Task: estimate the PET-OMAD-S (machine-learned potential) result for Al₈Cu₃Ir in No. 21.
Answer: volume 14.8 Å³ per atom

Q: What does SevenNet-l3i5 (machine-learned potential) give for Ga₂InN₃ in No. 186?
A: The volume is 13.2 Å³ per atom.

Task: estimate the PET-MAD-S 1.6 (machine-learned potential) result for ZrZnTl₂S₄ in No. 12 (+3% biaxial strain in the (001) plane).
Answer: volume 24.1 Å³ per atom

Task: estimate the PBE+D3(BJ) result for alpha-BiI.
Answer: volume 39.1 Å³ per atom
Measurements on BiI (C2/m) find a volume of 39.31 Å³/atom (diffraction).

Task: estimate the PBEsol result for HfGeO₄ in No. 31.
Answer: volume 17.7 Å³ per atom
Measurements on HfGeO4 (I41/a) find a volume of 10.34 Å³/atom (diffraction).

Task: estimate the PBE result for Mo in No. 139.
Answer: volume 16.1 Å³ per atom
When Mo (Im-3m) is measured, the volume is 15.59 Å³/atom (diffraction).

Task: estimate the SevenNet-l3i5 (machine-learned potential) result for B2 ScRu.
Answer: volume 16.6 Å³ per atom
As measured, ScRu (Pm-3m) has a volume of 16.43 Å³/atom (diffraction).

Q: What does PBEsol give for SnGeSTe in No. 160?
A: The volume is 25.1 Å³ per atom.

Task: estimate the PET-OMAD-S (machine-learned potential) result for Ag6AsPS6 in R3 (+1.2% uniaxial strain along [0001]).
Answer: volume 20.2 Å³ per atom

Q: What does PET-OMAD-S (machine-learned potential) give for SiGe in No. 119?
A: The volume is 21.3 Å³ per atom.

Q: What does PET-OMat-S (machine-learned potential) give for PtNiGeSi in Pm?
A: The volume is 14.6 Å³ per atom.

Task: estimate the PBE result for GaIn₃O₆ in No. 146.
Answer: volume 12.4 Å³ per atom

Q: What does vdW-DF-cx give for WC-type MoN in No. 187?
A: The volume is 10.0 Å³ per atom.
When MoN (P63mc) is measured, the volume is 10.01 Å³/atom (diffraction).

Task: estimate the PBE result for KI in No. 221.
Answer: volume 40.9 Å³ per atom
Measurements on KI (Fm-3m) find a volume of 43.78 Å³/atom (diffraction).

Task: estimate the PET-OMAD-S (machine-learned potential) result for MoGeSi in No. 107 (+1.5% uniaxial strain along [110]).
Answer: volume 14.2 Å³ per atom

Task: estimate the PBE result for WTa₃O₈ in No. 10.
Answer: volume 11.8 Å³ per atom